Calculated properties

With HSE06@PBE, we obtain for AlGa₂Sb₃ (No. 156) a calculated direct band gap of 0.832 eV.
With PBE+D3(BJ), we obtain for PbSnO₂ (No. 11) an atomic volume of 18.9 Å3/atom.
Calculations on β-Mg₂Si with DFT (LDA) yield a calculated E_gap of 0.15 eV. Measurements on Mg2Si (Fm-3m) find a band gap of 0.78 eV (antifluorite, indirect, extrapolated to 0 K, electrical measurements).
With SevenNet-0 (machine-learned potential), we obtain for Hf2TiP2O (I4/mmm) a formation enthalpy of -1.54 eV per atom.
With DFT-PBEsol, we obtain for Li₂IrZn (No. 216) an elastic stiffness c44 of 71.02 GPa and an isotropic Poisson ratio (VRH) of 0.336.
With DFT-PBEsol, we obtain for AlB2-type NbB₂ (biaxially strained by +2.4% in the (0001) plane, cell otherwise fixed) a lowest q = 0 optical phonon frequency ν_opt (minus sign if imaginary) of 401.4 cm-1.
With PET-OMAD-S (machine-learned potential), we obtain for Na₂Zn₂SiSe (No. 99) a lowest q = 0 optical phonon frequency ν_opt (minus sign if imaginary) of 34.73 cm-1.
With DFT-PBEsol, we obtain for CsNaTa₂O₆ (No. 123) a calculated E_gap of 2.02 eV.
With PET-OMat-S (machine-learned potential), we obtain for NbMo₃Si₃Ge (No. 6) (remark: without LO-TO splitting) a highest optical phonon frequency at Γ of 417 cm-1.
Calculations on NaAlAsI (No. 69) ((010) biaxial strain, ε = -1%) with DFT-PBE yield a distance from sodium to the furthest atom in its first coordination sphere of 3.483 Å and a strain along the (010) plane normal of 0.452 %.
With DFT (r2SCAN), we obtain for CaIrO3 (Cmcm) a density of states N(E) averaged over approximately E_F ± 0.2 eV of 0.628 states/eV per atom.
Calculations on ScNbInC (No. 187) with PET-OMat-S (machine-learned potential) yield a lowest q = 0 optical phonon frequency ν_opt (minus sign if imaginary) of 56.31 cm-1.
With DFT-PBE, we obtain for TaSiC₂ (No. 115) a θ_D^el of 409.3 K.
Calculations on CdSnAs2 (R-3m) with DFT-PBEsol yield a theoretical density of 7.082 g cm⁻³, a mean NN distance of 2.816 Å, an a-axis lattice constant of 3.972 Å, a lattice constant c of 19.61 Å and a minimum nearest-neighbour distance for Sn of 2.817 Å. Experimentally, CdSnAs2 (chalcopyrite, I-42d) has a density of 5.72 g/cm³.
With PET-OMAD-S (machine-learned potential), we obtain for NbP (No. 109) a lowest q = 0 optical phonon frequency ν_opt (minus sign if imaginary) of 169.9 cm-1.
With revPBE, we obtain for a two-dimensional crystal of TiTe₂ a density of states N(E) averaged over approximately E_F ± 0.2 eV of 0.463 states/eV per atom.
Calculations on BiSbSTe₂ (No. 8) ((100) biaxial strain, ε = -1.6%) with PET-OMat-S+D3(BJ) (machine-learned potential) yield a strain energy of 2.609 meV atom⁻¹ and an average in-plane stress (tensile positive) of -0.877 GPa.
With DFT-PBEsol, we obtain for Heusler MnNi₂Ge (under uniaxial strain of +1.5% in the [001] direction) a density of states N(E) averaged over approximately E_F ± 0.2 eV of 0.660 states/eV per atom, a mean Fermi speed of 4.018 10⁵ m/s, a DOS spin polarization near E_F of -25.36 %, a largest local spin magnetic moment μ_spin of 3.245 Bohr magnetons, a strain energy of -0.006 meV atom⁻¹ and a uniaxial stress (+ tensile, − compressive) of -0.041 GPa.
With DFT-PBEsol, we obtain for CrTaN2 (Cm) (remark: not the ground state) a ⟨d⟩ from the Ta site to its 5 NNs of 2.070 Å.
Calculations on NbWS₃Te (No. 156) with PBE+D3(BJ) yield a formation enthalpy of -0.82 eV per atom.
Calculations on PbGe (No. 186) ((112̄0) biaxial strain, ε = +1.5%) with LDA (VWN) yield a density of states N(E) averaged over approximately E_F ± 0.2 eV of 0.203 states/eV per atom and a mean Fermi speed of 4.855 10⁵ m/s.
Calculations on Al₂AsSb (No. 115) (under uniaxial strain of -2% in the [110] direction) with PBE+D3(BJ) yield a strain energy of 1.969 meV atom⁻¹ and a uniaxial stress (+ tensile, − compressive) of -1.177 GPa.
Calculations on In₃SbP₂ (No. 119) (biaxially strained by -1.5% in the (110) plane, cell otherwise fixed) with PET-OMat-S (machine-learned potential) (remark: without LO-TO splitting) yield a highest optical phonon frequency at Γ of 293 cm-1. Measurements on In3SbP2 (alloy, F-43m) find a highest zone-centre phonon of 295 cm⁻¹ (film, room-temperature Raman scattering).
With DFT-PBE, we obtain for MnCoGa₂ (No. 225) a density of states N(E) averaged over approximately E_F ± 0.2 eV of 0.926 states/eV per atom, a mean Fermi speed of 2.792 10⁵ m/s, a DOS spin polarization near E_F of -40.50 % and a largest local spin magnetic moment μ_spin of 2.983 Bohr magnetons.
With MACE-MPA-0 (machine-learned potential), we obtain for Sn2Ge3Si3 (P3m1) an atomic volume of 25.0 Å3/atom.
Calculations on CaCu₂O₄ (No. 88) ((001) biaxial strain, ε = -4.5%) with DFT-PBEsol (remark: doubtful) yield a harmonic average of the effective mass of holes over crystal directions of 3.285 m0.
With hybrid DFT (HSE06), we obtain for MgCa₂TeO₆ (No. 225) a calculated E_gap of 4.35 eV.
With DFT (LDA), we obtain for monoclinic Cu₆Sn₅ ((001) biaxial strain, ε = -1%) a density of states N(E) averaged over approximately E_F ± 0.4 eV of 0.325 states/eV per atom.
With DFT-PBEsol, we obtain for FeCo₄Ni (No. 156) ((0001) biaxial strain, ε = +1%) an atomic volume of 10.7 Å3/atom.
With PET-MAD-S 1.6 (machine-learned potential), we obtain for Hf₃TiO₈ (No. 121) (under uniaxial strain of -1.2% in the [110] direction) an atomic volume of 10.9 Å3/atom.
Calculations on RbCuF₃ (No. 221) (same cell size and shape as RbMnF₃) with DFT-PBE yield a density of states N(E) averaged over approximately E_F ± 0.4 eV of 0.372 states/eV per atom.
Calculations on Pb2SeTe (P-4m2) with DFT-PBEsol yield a theoretical density of 6.077 g cm⁻³, a mean NN distance of 2.978 Å, an a-axis lattice constant of 4.958 Å, a lattice constant c of 6.903 Å and a ⟨d⟩ from the Pb site to its 4 NNs of 3.023 Å.